First-principles data

trigonal Os₂NiSr₃O₉ (P-3m1, trigonal) / r2SCAN+U shifted to the HSE06 gap / refractive index at 589 nm (across c) 2.81 / refractive index at 589 nm (along c) 2.76
rhombohedral SmNd₃Rb₄Se₈ (R-3m, rhombohedral) / r2SCAN+rVV10 / formation energy -2.03 eV per atom
cubic Sn₂Am₂O₇ (Fd-3m, cubic), 119Sn nuclear gamma resonance (NGR) spectrum / DFT-r2SCAN / isomer shift against CaSnO3 or SnO2 (Sn) 0.14 mm/s / quadrupole splitting (Sn) -0.63 mm/s / field gradient Vzz (Sn) 7.61 ×10²¹ V/m² / field gradient's asymmetry (Sn) 0.00
Fe3Ni4 (Immm) / DFT-r2SCAN (remark: metallic, and in good metals electrons carry most of the heat) / bulk over shear modulus 2.41 / longitudinal sound speed 5.93 km/s / transverse sound speed 3.06 km/s / mean sound speed 3.43 km/s / Debye temperature 457 K / minimum lattice thermal conductivity 1.3 W/(m K)
orthorhombic Ta₂ZrP (Cmcm, orthorhombic) / DFT-r2SCAN / plasma frequency 3.93 eV / rms Fermi velocity 5.07 ×10⁵ m/s / resistivity times mean free path 17.0 ×10⁻¹⁶ Ω m² / lowest plasma frequency 3.72 eV / highest plasma frequency 4.13 eV / resistivity times mean free path along best axis 16.4 ×10⁻¹⁶ Ω m²
orthorhombic Sn₃Ba₂Sb (Fmmm, orthorhombic) / DFT-r2SCAN / resistivity times mean free path along worst axis 34.5 ×10⁻¹⁶ Ω m²
monoclinic Ta₃GdO₉ (P2₁/m, monoclinic) / DFT-HSE06 / theoretical band gap 4.88 eV
triclinic AlInCdTeSe₃ (P1, triclinic) / r2SCAN+rVV10 shifted to the HSE06 gap / refractive index at 589 nm (at 54° from a) 2.80 / refractive index at 589 nm (at 38° from b) 2.85 / refractive index at 589 nm (at 34° from c) 2.99
trigonal TmYO₂CN₂ (P3m1, trigonal) / DFT-r2SCAN / distance to the next valence band 0.00 eV
orthorhombic IrY₄Se₂S (Imma, orthorhombic) / DFT-r2SCAN / permittivity at 633 nm (ε1) 5.2 / permittivity at 633 nm (ε2) 2.4
monoclinic Ga₂Y₆O (P2₁/c, monoclinic) / DFT-r2SCAN / mean Bader charge (Y) 1.15 e / mean Bader charge (Ga) -2.67 e / mean Bader charge (O) -1.57 e
cubic Rh₂ZnTe₄ (Fd-3m, cubic) / r2SCAN+rVV10 / bulk modulus 79 GPa
orthorhombic AuCs₃H₄ (Imm2, orthorhombic) / r2SCAN+rVV10 / volume 23.7 Å³ per atom
tetragonal GaAgTe₂ (I-42d, tetragonal) / DFT-HSE06 / theoretical band gap 1.24 eV; vs observed: band gap 1.32 eV (chalcopyrite, 300 K)
half-Heusler CoNbSb / DFT-r2SCAN / magnetisation 0.22 T / spin polarisation at Fermi level 92 %
trigonal Cu₂Co₂Ca₃As₄ (P-3m1, trigonal) / DFT-HSE06 / theoretical band gap 0.00 eV
orthorhombic SnAuSb₂ (Cmmm, orthorhombic), 119Sn nuclear gamma resonance (NGR) spectrum / r2SCAN+rVV10 / isomer shift against CaSnO3 or SnO2 (Sn) 2.65 mm/s / quadrupole splitting (Sn) -0.24 mm/s / field gradient Vzz (Sn) 2.85 ×10²¹ V/m² / field gradient's asymmetry (Sn) 0.33
triclinic C₁₆H₁₃ClN₂S (P-1, triclinic) / r2SCAN+rVV10 / electron mass (at 4° from [1−10]) 6.8 m_e / electron mass (at 2° from [110]) 32 m_e
monoclinic C₁₄H₁₀CoN₆O₄ (Cc, monoclinic) / r2SCAN+rVV10 / mean Bader charge (Co) 1.41 e / mean Bader charge (C) 0.36 e / mean Bader charge (O) -1.25 e / mean Bader charge (N) -0.54 e / mean Bader charge (H) 0.18 e
monoclinic Y₃EuS₆ (P2₁/m, monoclinic) / DFT-r2SCAN / magnetisation 0.30 T / spin polarisation at Fermi level 75 %
tetragonal BiLa₂N (P4/nmm, tetragonal) / r2SCAN+rVV10 / colour CIELAB (L*) 68 / colour CIELAB (a*) -1 / colour CIELAB (b*) -1 / colour CIELAB (C*) 1
KIrCl6 (C2/c) / r2SCAN+rVV10 / electron density of states mass 11 m_e / effective density of conduction states at 300 K 8.7e+20 per cm³ / distance to the next conduction band of its spin 0.00 eV / hole mass 4.7 m_e / hole density of states mass 5.6 m_e / effective density of valence states at 300 K 3.3e+20 per cm³
orthorhombic Ga₂PbSe₂S₂ (Cccm, orthorhombic) / r2SCAN+rVV10 / electron mass (along c) 0.31 m_e / electron mass (along a) 0.38 m_e / electron mass (along b) 0.72 m_e
MgCdMnF6 (P-31c) / DFT-HSE06 / theoretical least direct gap 4.38 eV
4H-NbSe2 (P-6m2) / r2SCAN+rVV10 / volume 22.1 Å³ per atom; vs observed: volume 21.56 Å³/atom (diffraction)
Rb4Au2ICl (P2/m) / r2SCAN+rVV10 / theoretical band gap 3.05 eV
orthorhombic CuIrRhTi (Pmmm, orthorhombic) / DFT-r2SCAN / sizes of spin moments (with spin-orbit coupling, Rh) 0.13 μB / sizes of spin moments (with spin-orbit coupling, Ir) 0.13 μB / net spin moment (with spin-orbit coupling) 0.26 μB per formula unit
Ni5As (Cmmm) / DFT-r2SCAN / nearest neighbours (Ni–Ni) 2.46 Å / nearest neighbours (Ni–As) 2.49 Å
tetragonal Pd₃NiSe₄ (P4₂/m, tetragonal) / DFT-HSE06 / theoretical least direct gap 0.79 eV / theoretical band gap with spin-orbit coupling 0.42 eV / theoretical least direct gap with spin-orbit coupling 0.73 eV
monoclinic Cs₂PtSe₂O₆ (C2/m, monoclinic) / r2SCAN shifted to the HSE06 gap / onset of direct absorption at 1 per μm 3.82 eV / theoretical onset above band gap 0.42 eV / onset of direct absorption at 10 per μm 4.77 eV / direct absorption at 589 nm 0.00 per μm / efficiency of an ideal solar cell 0.5 μm thick by direct absorption 0.3 %
tetragonal Mo₂PuAgO₈ (I-4, tetragonal) / r2SCAN shifted to the HSE06 gap / theoretical onset above band gap 0.04 eV / onset of direct absorption at 10 per μm 3.11 eV / direct absorption at 589 nm 0.00 per μm / efficiency of an ideal solar cell 0.5 μm thick by direct absorption 15.0 %
Zn2MnWN4 (I-42m) / DFT-r2SCAN / nearest neighbours (W–N) 1.87 Å / nearest neighbours (Zn–N) 2.03 Å / nearest neighbours (Mn–N) 2.08 Å